DFT results

According to DFT (r2SCAN), Cs$_{2}$SiH$_{6}$ [Fm$\bar{3}$m, No. 225] (uniaxial strain ε = -2% along [001]) (remark: doubtful) has a hole effective mass m$_{h}$* harmonically averaged over directions of 1.946 m_0. At the PET-OMat-S (machine-learned potential) level, NbMoRuCu [F$\bar{4}$3m, No. 216] shows a shear modulus (VRH average) of 46.41 GPa, a VRH Young's modulus of 129.2 GPa, an elastic stiffness c11 of 215.2 GPa, an elastic stiffness c12 of 189.6 GPa, an elastic stiffness c44 of 101.5 GPa and a Poisson's ratio (Hill) of 0.391. At the vdW-DF3-opt1 level, Au2In2Sb [P-3m1] (+2% biaxial strain in the (0001) plane) shows a density of electronic states g(E) within roughly 0.2 eV on either side of the Fermi level of 0.427 states/eV per atom. At the PET-OMat-S+D3(BJ) (machine-learned potential) level, AgTlBr2Cl2 [Cm] shows a shear modulus (VRH average) of 8.01 GPa, a VRH Young's modulus of 21.06 GPa and a Poisson's ratio (Hill) of 0.314. According to hybrid DFT (HSE06), In4GaN5 [I-4] (+1.2% biaxial strain in the (001) plane) has a calculated VBM–CBM gap of 0.79 eV. When Ga0.2In0.8N (alloy, P63mc) is measured, the band gap is 0.98 eV (film, 10 K, photoluminescence). At the DFT (PBEsol) level, Si-V (relaxed from P6/mmm) shows a density of electronic states g(E) within roughly 0.4 eV on either side of the Fermi level of 0.374 states/eV per atom. At the DFT (PBEsol) level, Y$_{2}$Hg$_{2}$In [P4/mbm, No. 127] (-4.5% (100) biaxial strain) shows a calculated VBM–CBM gap of 0.00 eV. According to hybrid DFT (HSE06), TaNbGe [P$\bar{6}$2m, No. 189] has a V/N of 16.9 Å^3/atom.